Ni<sub>3</sub>Pd (Fm-3m, No. 225), at 6 GPa; PBE; net moment: 0.52 μB/atom; vs measured: Ni0.75Pd0.25 (alloy, Fm-3m) at ambient pressure: saturation moment per atom = 0.59 μB
PtFe3 (P4/mmm), on the lattice of MnFe3; LDA; net moment: 1.93 μB/atom; vs measured: unstrained PtFe3 (Cu3Au (L1_2) type, ordered, Pm-3m): saturation moment per atom = 2.2 μB (extrapolated to 0 K, magnetization)
BaCd<sub>2</sub>Cr<sub>6</sub>O<sub>12</sub> (P-6, No. 174); r²SCAN; net moment: 0.86 μB/atom
C<sub>4</sub>SiTi<sub>6</sub>V (P-6m2, No. 187), +2% biaxial strain in the (10-10) plane; PBEsol; net moment: 0.06 μB/atom
MnZnS2 (Cm), +1% biaxial strain in the (001) plane; PBE; net moment: 0.00 μB/atom
CoNiO2 (P2/m); AM05; net moment: 0.00 μB/atom
CaO<sub>2</sub>OsTe (P4/mmm, No. 123); RPBE; net moment: 0.00 μB/atom
CrCsF<sub>6</sub>K (F-43m, No. 216); PBE; net moment: 0.22 μB/atom
CoFePd (I4mm, No. 107); LAK; net moment: 1.76 μB/atom
NdGeSi (Imma), -3% biaxial strain in the (001) plane; PBE; net moment: 1.15 μB/atom
F<sub>8</sub>Na<sub>3</sub>V (Cmcm, No. 63); r²SCAN; net moment: 0.00 μB/atom
CrHfN<sub>2</sub> (P3m1, No. 156), on the lattice of HfWN2; PBE; net moment: 0.65 μB/atom